{"formula": "Ba2BiTaO6", "sg": "#123", "xc": "LDA", "density [g/cm^3]": 8.232, "average distance from each atom to its closest neighbor [Å]": 2.235, "a [Å]": 4.242, "cell parameter along the c axis [Å]": 8.526, "average distance from the Ba site to its 12 nearest neighbors [Å]": 3.007}
{"formula": "ordered Ga0.5Al0.5P", "sg": "#160", "xc": "PBEsol", "modulus of rigidity (Hill average) [GPa]": 49.02, "Young's modulus E in the Hill approximation [GPa]": 123.5, "elastic constant C11 [GPa]": 160.4, "elastic constant C12 [GPa]": 53.46, "elastic constant C13 [GPa]": 43.88}
{"formula": "Ir3Si", "sg": "Pm-3m", "case": "on the lattice of Ni3Si", "xc": "PET-OMat-S (machine-learned potential)", "remark": "without LO-TO splitting", "highest phonon wavenumber at q = 0 (without LO–TO splitting) [cm-1]": 417}
{"formula": "CuMnO2", "sg": "#123", "case": "at 6 GPa", "xc": "PBE", "volume [A^3/atom]": 10, "measured": "CuMnO2 (C2/m) at ambient pressure: volume = 11.38 Å³/atom (diffraction)"}
{"formula": "β-silicon nitride", "case": "+3% uniaxial strain along [0001], other dimensions held", "xc": "PBEsol", "σ (uniaxial, tension positive) [GPa]": 14.74}
{"formula": "fcc cobalt", "xc": "r2SCAN", "volume [A^3/atom]": 11, "measured": "volume = 11.13 Å³/atom (diffraction)"}
{"formula": "monoclinic NiTi", "xc": "PBE", "remark": "without LO-TO splitting", "highest phonon wavenumber at q = 0 (without LO–TO splitting) [cm-1]": 241}
{"formula": "GeSi2C3", "sg": "P3m1", "xc": "PBEsol", "remark": "doubtful: it includes the strain energy of another functional's geometry", "heat of formation [eV per atom]": 0.0}
{"formula": "ordered Mg0.5Cd0.25Zn0.25O", "sg": "#160", "xc": "PBE0", "theoretical Eg (direct) [eV]": 3.554}
{"formula": "AgGa4", "sg": "#187", "xc": "LDA", "N(E) within ~0.2 eV of EF [states/eV per atom]": 0.322}
{"formula": "α-AlF3", "sg": "R-3c", "case": "+3% biaxial strain in the (0001) plane, other dimensions held", "xc": "PBEsol", "average distance from each atom to its closest neighbor [Å]": 1.815, "d_min(Al–first shell) [Å]": 1.815, "longest Al bond length in the first coordination shell [Å]": 1.815}
{"formula": "ordered LiCl0.8Br0.2", "sg": "#139", "xc": "PBEsol", "a [Å]": 3.642, "cell parameter along the c axis [Å]": 25.66, "density [g/cm^3]": 2.503, "average distance from each atom to its closest neighbor [Å]": 2.505, "d_min(Li–first shell) [Å]": 2.472, "longest Li bond length in the first coordination shell [Å]": 2.694}
{"formula": "ordered Ge0.375Si0.625", "sg": "#160", "xc": "PBEsol", "remark": "doubtful: it includes the strain energy of another functional's geometry", "heat of formation [eV per atom]": 0.0}
{"formula": "CaAgAs", "sg": "#189", "case": "-0.8% biaxial strain in the (0001) plane", "xc": "PBE+D3(BJ)", "theoretical VBM–CBM gap [eV]": 0.0}
{"formula": "ordered In0.5Ga0.5P0.5As0.5", "sg": "#160", "case": "+1.5% uniaxial strain along [0001], other dimensions held", "xc": "PBEsol", "softest optical mode frequency at q = 0 (negative if unstable) [cm-1]": 56.56}
{"formula": "HfTa3C4", "sg": "C2/m", "case": "+2% biaxial strain in the (100) plane", "xc": "r2SCAN", "volume [A^3/atom]": 12}